Computed values

orthorhombic nickel germanide
functional: TPSS
N(E) within ~0.2 eV of EF: 0.319 states/eV per atom

Sc2GeSnO6 (R3)
functional: MACE-MPA-0 (machine-learned potential)
remark: without LO-TO splitting
highest phonon wavenumber at q = 0 (without LO–TO splitting): 593 1/cm

Na2CuF4 (P21/c), +0.75% biaxial strain in the (100) plane
functional: PBEsol
largest atomic spin magnetic moment: 0.694 μB
E_strain: 0.123 meV/atom
mean biaxial stress (tension positive): 0.638 GPa

VRuBi2O6 (P4/mmm, #123), at 4 gigapascals
functional: r²SCAN
remark: doubtful
cell volume per atom: 11.8 Å³ per atom

Ag3TlO2 (R-3m, #166), at 7.5 gigapascals
functional: PBEsol
lattice constant a: 5.920 Å
cell parameter along the c axis: 10.38 Å
ρ_calc: 8.859 g/cm3
mean nearest-neighbour distance: 2.084 Å
average distance from the Tl site to its 2 nearest neighbors: 2.369 Å

W3Nb (Cmmm, #65)
functional: PBEsol
N(E) within ~0.2 eV of EF: 0.407 states/eV per atom

LiBO2 (lithium metaborate) (P21/c, #14)
functional: LDA
calculated minimum direct energy gap: 5.583 eV
expt.: optical gap 7.56 eV (vacuum-UV transmission cutoff)

ZB gallium(III) arsenide
functional: PBE
cell volume per atom: 24.0 Å³ per atom
expt.: volume 22.59 Å³/atom (diffraction)

Ni3SrSi4O12 (C2, #5)
functional: PBE+U
enthalpy of formation: -2.67 eV atom⁻¹

VTi2HfO8 (Cm, #8), -1.5% (001) biaxial strain
functional: PBE+U
magnetic moment per atom: 0.08 Bohr magnetons per atom

Sb2Te3 (antimony(III) telluride) (R-3m, #166)
functional: optB88-vdW
remark: without LO-TO splitting
highest phonon wavenumber at q = 0 (without LO–TO splitting): 157 1/cm
expt.: highest zone-centre phonon 165 cm⁻¹ (rhombohedral, Raman spectroscopy)

SnZrO3 (P4mm)
functional: HSE06@PBE
calculated energy band gap: 2.17 eV

Ge2SnTiO6 (Pmm2, #25)
functional: revPBE
calculated minimum direct energy gap: 2.064 eV

MnCdTe2 (Cmmm, #65)
functional: PBEsol
largest atomic spin magnetic moment: 4.412 μB

CuAlSn2O6 (Pmm2)
functional: PBEsol
enthalpy of formation: -1.49 eV atom⁻¹

ordered Sr0.5Ca0.5F2 (P4/mmm, #123)
functional: PBEsol
frequency of the lowest Γ-point optical mode (negative values denote imaginary frequencies): 144.9 1/cm

Ca2FeH6 (calcium iron hydride) (Fm-3m, #225)
functional: PBE
cell volume per atom: 9.6 Å³ per atom

Hf2PbSnO6 (Amm2, #38)
functional: r²SCAN
electron effective mass: 0.35 m0

SrTaSbO6 (F-43m)
functional: HSE06@PBE
calculated energy band gap: 4.90 eV

Al2PAs (R3m), +1% biaxial strain in the (0001) plane
functional: GFN1-xTB (tight binding)
E_strain: 1.901 meV/atom
mean biaxial stress (tension positive): 1.394 GPa

1T-SnSSe
functional: LDA
cell volume per atom: 23.0 Å³ per atom

C40 tantalum disilicide, under uniaxial strain of +1.5% in the [1-100] direction
functional: PBEsol
N(E) within ~0.2 eV of EF: 0.359 states/eV per atom
E_strain: 3.464 meV/atom
uniaxial normal stress (compression negative): 5.118 GPa

BaGeF6 (barium hexafluorogermanate) (R-3m, #166), +1.6% (0001) biaxial strain
functional: PBE
remark: without LO-TO splitting
highest phonon wavenumber at q = 0 (without LO–TO splitting): 588 1/cm

TiGaO3 (R3c)
functional: HSE06
largest atomic spin magnetic moment: 0.696 μB